Crystal  Space group  System  Method  Remark  Total magnetic moment per atom [μB per atom]  measured
CuFeOS  P4/nmm  -  PBE  -  1.02  -
Co4Cu3  P3m1  +1.5% shear strain between [1-100] and [11-20]  PBEsol  -  0.88  -
Sr4RuFeO8  Cmmm  -  PBE+U  -  0.00  -
Co3Ir3MoTa  Pm  -  optB88-vdW  -  0.08  -
La2MnO6V  Fm-3m  -  PBE  not the ground state  0.58  -
Cr2Li3NiO6  C2/m  -  PBE+U  -  0.58  -
CrGaO4Rb  Imm2  -  PBE+U  -  0.29  -
Co2Mn2N  P4/mmm  (110) in-plane biaxial strain of +2%  WC  -  1.31  -
Mn4SnN4  P-43m  -  PBEsol  doubtful  0.85  -
O3TiV  R3c  (10-10) in-plane biaxial strain of -1%  r2SCAN  -  0.00  -
Ga5La2Ni5  Amm2  -  PBE  -  0.00  -
MoSSe3V  P3m1  pressure: 2 GPa  LDA  -  0.04  -
Co9FeMnPt  P3m1  -  LDA (VWN)  -  1.62  -
N3Nb2V  Immm  -  PBE  -  0.20  -
Ba2FeNbO6  P4/mmm  (001) in-plane biaxial strain of -1.5%  LDA+U  not the ground state  0.49  -
Nb2O8TiV  Cm  +1.5% strain applied along the [001] axis  PBE  -  0.19  -
GdIn  Pm-3m  -  PBEsol  -  3.58  -
LaFeO3  Pm-3m  -  PBE  -  0.56  LaFeO3 (orthorhombic perovskite, Pnma): saturation moment per atom 0.0088 μB (single crystal, in a saturating field, weak ferromagnetic moment of canted antiferromagnet, bulk)
Co3Cu3Sb2  P-4m2  -  r2SCAN  -  0.54  -
CoMnNi6  R-3m  pressure: 16 GPa  PBEsol  -  0.90  -
CdCu3O8SiSn  R3m  (0001) in-plane biaxial strain of -3%  HSE06  -  0.21  -
VSnSe2S2  P3m1  -3% uniaxial strain along [1-100]  optB88-vdW  -  0.18  -
FeNi  Pm-3m  -  vdW-DF-cx  -  1.69  FeNi (alloy, Fm-3m): saturation moment per atom 1.64 μB (magnetic induction)
La2MoN2O2  P-6m2  pressure: 6 GPa  LAK  -  0.18  -